We ran hybrid DFT (HSE06) on Ag1 Cu4 Ir1 (space group P3m1) and found that its volume is 13 Å³/atom.
When tetragonal CaTiO3 (space group I4/mcm) is calculated with vdW-DF-C09 (remark: doubtful), the hole mass (harmonic mean over directions) is 1.911 m_e.
We ran hybrid DFT (HSE06) on Mn4 Ta5 W1 (space group P4/mmm) (at p = 3 GPa) and found that its calculated band gap is 0.0 eV.
When CaLi2Ga (space group Fm-3m) is calculated with hybrid DFT (HSE06), the calculated band gap is 0.0 eV.
We ran r²SCAN+D3(BJ) on C2H6Hg2O6S2 (space group C2/c) (at 6 GPa) and found that its lowest optical phonon at the zone centre (negative if imaginary) is 26.17 cm⁻¹.
We ran r²SCAN+rVV10 on Co3 Fe1 Ge1 (space group Cmcm) (at p = 6 GPa) and found that its calculated band gap is 0.0 eV.
We ran PET-OMAD-S (machine-learned potential) on Bi1 Ca2 K2 Sb1 (space group P4mm) and found that its lowest optical phonon at the zone centre (negative if imaginary) is 52.11 cm⁻¹.
When FePtSi (space group P63/mmc) is calculated with hybrid DFT (HSE06), the calculated band gap is 0.0 eV.
We ran DFT (PBEsol) on Al1 C3 Ti5 V1 (space group R3m) (uniaxial strain ∥ [0001]: -0.5%) and found that its lattice constant a is 3.006 Å, its lattice constant c is 48.18 Å, its density is 4.667 g/cm³, its mean distance to the nearest neighbour is 2.229 Å, its shortest distance from Ti to its first shell of neighbours is 2.046 Å and its longest distance from Ti to its first shell of neighbours is 2.166 Å.
We ran WC on AlPb2NbO6 (space group Amm2) and found that its calculated band gap is 1.5 eV.
When Cr3 O8 Sn1 (space group P2) is calculated with DFT (PBEsol), the magnetic moment is 0.5 μB/atom.
When magnesium iron hexahydride (space group Fm-3m) is calculated with BLYP, the calculated band gap is 2.0 eV.
When As1 Bi1 Ga1 La1 (space group C222_1) (cell parameters taken from LaGaSbBi) is calculated with DFT (PBEsol) (remark: doubtful), the density of states within about 0.2 eV of the Fermi level is 0.081 states/eV per atom.
We ran PBEsol+DMFT on Mn6S4SeTe (space group Cm) (+0.5% uniaxial strain along [001]) (remark: not the ground state) and found that its largest lasting moment of a d shell in the paramagnet is 4.828 μB and its largest instantaneous moment of a d shell is 4.845 μB.
When Bi2 Ge1 Sb2 Te7 (space group P3m1) is calculated with PBE0@PBE, the calculated band gap is 1.2 eV.
We ran DFT (r2SCAN) on As1 Au2 Rb1 (space group Cmcm) (cell parameters taken from CsAu2As) and found that its mean distance to the nearest neighbour is 2.757 Å and its mean distance from the Rb site to its 16 nearest neighbours is 4.057 Å.
As measured, C4H8N2S2 (C2/c) at ambient pressure has a volume of 9.57 Å³/atom (273 K, diffraction). When C4H8N2S2 (space group C2/c) (at p = 6 GPa) is calculated with r²SCAN+rVV10, the volume is 8 Å³/atom.
We ran hybrid DFT (HSE06) on Al4 Fe1 Sc2 Sn2 (space group I4/mmm) and found that its elastic constant C33 is 179.9 GPa, its elastic constant C44 is 27.79 GPa, its Poisson's ratio (Hill average) is 0.281, its longitudinal speed of sound in a polycrystal is 5.636 km/s, its transverse speed of sound in a polycrystal is 3.110 km/s and its elastic Debye temperature is 388.6 K.
We ran DFT (r2SCAN) on ordered InP0.2As0.8 (space group R-3m) and found that its lattice constant a is 3.978 Å, its lattice constant c is 49.32 Å, its density is 6.669 g/cm³ and its mean distance to the nearest neighbour is 2.809 Å.
As measured, Mg2V2O7 (P21/c) has a volume of 11.74 Å³/atom (diffraction). We ran PET-OMAD-S (machine-learned potential) on alpha-magnesium pyrovanadate and found that its volume is 12 Å³/atom.
We ran vdW-DF-C09 on BiZnPTe (space group R-3m) (remark: doubtful: it includes the strain energy of another functional's geometry) and found that its formation energy is -0.1 eV/atom.
We ran BEEF-vdW on F6 N1 O2 Ta1 (space group C2/m) and found that its formation energy is -2.2 eV/atom.
We ran PET-MAD-S 1.6 (machine-learned potential) on Ba1 Sb1 (space group Fm-3m) and found that its volume is 44 Å³/atom.
We ran r²SCAN+rVV10 on Nb1 S3 Se1 Sn2 Te2 (space group Cm) (remark: doubtful: it includes the strain energy of another functional's geometry) and found that its formation energy is -0.5 eV/atom.
We ran PET-MAD-S 1.6 (machine-learned potential) on Cd5 Hg1 S3 Te3 (space group Cm) ((001) biaxial strain, ε = -1.6%) and found that its energy relative to the unstrained cell is 3.041 meV/atom and its mean in-plane stress, positive in tension is -0.997 GPa.
We ran DFT (r2SCAN) on Fe5 Ge1 (space group P4/mmm) and found that its elastic constant C13 is 111.7 GPa, its elastic constant C33 is 280.7 GPa, its elastic constant C44 is 73.39 GPa, its largest spin moment on one atom is 2.895 μB, its Poisson's ratio (Hill average) is 0.324 and its longitudinal speed of sound in a polycrystal is 5.457 km/s.
We ran DFT (PBEsol) on Al1 In1 Na2 Se4 (space group I-4) and found that its calculated band gap is 1.9 eV.
When Bi1 K1 O6 Zr2 (space group R3) is calculated with MACE-MPA-0 (machine-learned potential), the volume is 15 Å³/atom.
When ordered Pt3In0.5Al0.5 (space group P4/mmm) is calculated with DFT (r2SCAN), the volume is 15 Å³/atom.
We ran rMGGAC on Ni7 Pd1 Pt1 Ru3 (space group Pmmm) and found that its density of states within about 0.4 eV of the Fermi level is 1.609 states/eV per atom.
We ran MS-B86bl on Al1 Co2 Ta2 (space group P4/mbm) and found that its density of states within about 0.2 eV of the Fermi level is 0.619 states/eV per atom.
When Mn2GeSn (space group P4/mmm) is calculated with PBEsol+SOC (remark: not the ground state), the magnetic moment is 0.8 μB/atom.